DFT results

With GW (G0W0@PBEsol), we obtain for sodium hexafluorophosphate (NaPF6) [Fm-3m] a calculated Eg^dir of 12.62 eV.
With PET-MAD-S 1.6 (machine-learned potential), we obtain for VWC [I-4m2] a formation energy from the elements of -0.24 eV per atom.
Calculations on WV2 [Fd-3m] with MACE-MPA-0 (machine-learned potential) yield a minimum optical phonon frequency ω_min at the Γ point (imaginary modes negative) of 117.7 cm^-1.
Calculations on cadmium telluride (CdTe) (uniaxially strained by -3% along [001]) with PBE yield an average volume per atom of 36.1 Å³ per atom. In the lab, unstrained CdTe (F-43m) shows a volume of 34.01 Å³/atom (diffraction).
Calculations on AlGaP2 [P3m1] with PBEsol yield a c33 of 180.6 GPa, a c44 of 38.59 GPa, a Poisson's ratio νH in the Hill approximation of 0.265, an estimated Vickers hardness (empirical correlation) of 7.218 GPa, an isotropic aggregate VP of 6.783 km/s and a speed of sound (shear waves, polycrystal) of 3.838 km/s.
Calculations on InB3N4 [P-43m] (biaxial ε∥ = +0.75%, (001) plane) with PBEsol yield a Poisson's ratio νH in the Hill approximation of 0.267, an isotropic aggregate VP of 9.410 km/s, a speed of sound (shear waves, polycrystal) of 5.303 km/s and an elastic-constant Debye temperature TD of 877.0 K.
Calculations on sulvanite copper niobium selenide [P-43m] with PW91 yield a CBM effective mass of 1.10 m_e.
With r2SCAN, we obtain for SnAgLi2 [F-43m] a calculated energy band gap of 0.00 eV.
Calculations on L12 Pd3Sn [Pm-3m] with rev-vdW-DF2 yield an average volume per atom of 16.6 Å³ per atom. In experiments on Pd3Sn (Pm-3m), the volume is 15.71 Å³/atom (diffraction).
With PBEsol, we obtain for magnesite (magnesium carbonate) [R-3c] (biaxial ε∥ = +1%, (0001) plane) a CBM effective mass of 1.17 m_e.
Calculations on L12 Pd3Pt [Pm-3m] with PET-OMAD-S (machine-learned potential) yield a formation energy from the elements of -0.03 eV per atom.
Calculations on rubidium azide (RbN3) [R-3m] with SevenNet-l3i5+D3(BJ) (machine-learned potential) yield a c11 of 25.47 GPa, a c12 of 17.69 GPa, a c13 of 17.71 GPa, a c33 of 43.99 GPa and a c44 of -3.24 GPa.
Calculations on Li [Im-3m] (at 2 GPa) with r2SCAN yield an average volume per atom of 18.5 Å³ per atom. In the lab, Li (Im-3m) at ambient pressure shows a volume of 21.61 Å³/atom (293 K, diffraction).
With PBEsol, we obtain for hcp magnesium metal [P63/mmc] a ρ_calc of 1.794 g/cc, a nearest-neighbor distance averaged over all atoms of 3.162 Å, a lattice parameter a of 3.175 Å, a unit-cell parameter c of 5.152 Å and a mean Mg-site bond distance (CN = 12) of 3.169 Å. Experiment gives it a density of 1.74 g/cm³ (hex) and a = 3.21, c = 5.21 Å (hcp, 298 K).
With PBEsol, we obtain for zinc-blende BP [F-43m] a B0 of 169 GPa. When it is measured, the bulk modulus is 173 GPa.
With PBEsol, we obtain for NbV3 [Fm-3m] an electronic DOS in a window of about ±0.4 eV centered on the Fermi energy of 1.558 states/eV per atom, a shear modulus (VRH average) of 29.06 GPa, a Young's modulus E in the Hill approximation of 82.94 GPa, a highest phonon frequency at q = 0 for the cell used in the calculation of 254.9 cm^-1, a mixing energy relative to V and Nb in the Im-3m structure of 54.77 meV per atom and a Poisson's ratio νH in the Hill approximation of 0.427.
Calculations on elemental silver (Ag) with PBE yield an electronic DOS in a window of about ±0.4 eV centered on the Fermi energy of 0.287 states/eV per atom.
Calculations on IrZr2 [I4/mcm] with r2SCAN yield a ρλ along the c-axis of 14.21 10⁻¹⁶ Ω m².
Calculations on cubic boron arsenide ([111] axis strained by +4.5%, remaining dimensions unchanged) with GFN1-xTB (tight binding) yield a CBM effective mass of 0.37 m_e.
Calculations on Al2AsP [P3m1] with PBEsol yield a formation energy from the elements of -0.49 eV per atom.
Calculations on hexagonal lithium peroxide [P63/mmc] with PBE+D4 yield a calculated energy band gap of 2.25 eV. When LiO (P63/mmc) is measured, the optical gap is 3.0 eV (powder, 295 K, UV/Vis diffuse reflectance).
With PBEsol, we obtain for hcp osmium (+1.5% shear deformation between [0001] and [1-100]) an electronic DOS in a window of about ±0.2 eV centered on the Fermi energy of 0.589 states/eV per atom, an average Fermi velocity of 7.997 10⁵ m/s, an unscreened plasma energy averaged over polarisation directions of 8.586 eV, a directionally averaged resistivity–mean free path product of 5.478 10⁻¹⁶ Ω m², an energy relative to the unstrained structure of 2.659 meV per atom and a shear component of the stress tensor of 4.091 GPa.
Calculations on cubic zinc(II) sulfide with LDA yield a CBM effective mass of 0.16 m_e. In the lab, it shows an electron mass of 0.34 m_e (cubic).
Calculations on strontium digallide (SrGa2) [P6/mmm] with PBEsol yield a formation energy from the elements of -0.52 eV per atom.
Calculations on silicon (Si) with vdW-DF-cx yield an average volume per atom of 20.6 Å³ per atom. Experiment gives it a volume of 20.02 Å³/atom (298 K, diffraction).
With PBEsol, we obtain for YNi2 [Fd-3m] a B0 of 133 GPa.
With PBEsol, we obtain for Ti2WTa [Fm-3m] (remark: without LO-TO splitting) a highest phonon wavenumber at q = 0 (without LO–TO splitting) of 221 cm^-1.
Calculations on Ru3TaAl2 [P4/mmm] with LDA+SOC yield an electronic DOS in a window of about ±0.2 eV centered on the Fermi energy of 0.357 states/eV per atom.
Calculations on half-Heusler titanium nickel tin with PBE yield a calculated Eg^dir of 1.199 eV.
Calculations on AlCaSiH [P3m1] (biaxial ε∥ = -1%, (0001) plane) with revPBE+D3(BJ) yield an average volume per atom of 16.0 Å³ per atom.
With PET-OMat-S (machine-learned potential), we obtain for L12 Co3Ta (uniaxially strained by +2% along [001]) an average volume per atom of 12.1 Å³ per atom. Experimentally, unstrained Co3Ta (Pm-3m) has a volume of 12.36 Å³/atom (diffraction).
Calculations on L12 Pd3Ti [Pm-3m] (using the TiZn3 cell parameters) with PBEsol yield an average Fermi velocity of 2.578 10⁵ m/s, an unscreened plasma energy averaged over polarisation directions of 2.651 eV and a directionally averaged resistivity–mean free path product of 31.51 10⁻¹⁶ Ω m².